| Formula | Symmetry | Case | Theory | Mean atomic volume [Å³/atom] | measured |
|---|---|---|---|---|---|
| GaAlN2 | P3m1 | +1% uniaxial strain along [1-100] | PET-OMat-S+D3(BJ) (machine-learned potential) | 11.0 | - |
| Co2Ni2CuPd | P3m1 | uniaxially strained by +1% along [0001] | EAM (force field) | 12.0 | - |
| SnSi5C6 | P3m1 | uniaxially strained by -3% along [0001] | r2SCAN+D3(BJ)-ATM | 10.9 | - |
| IrCoAl2 | P4/mmm | - | PET-OMat-S (machine-learned potential) | 12.7 | - |
| SnSe | Cmcm | uniaxially strained by -0.5% along [100] | vdW-DF-C09 | 26.5 | unstrained SnSe (Fm-3m): volume = 27.27 Å³/atom (diffraction) |
| GaNi2Cu | Fm-3m | - | DFT (PBEsol) | 11.3 | - |
| TiBiAl2O6 | R3 | - | DFT (PBEsol) | 10.3 | - |
| monoclinic CaC2-II | - | - | RPBE | 17.1 | CaC2 (P-1): volume = 16.32 Å³/atom (diffraction) |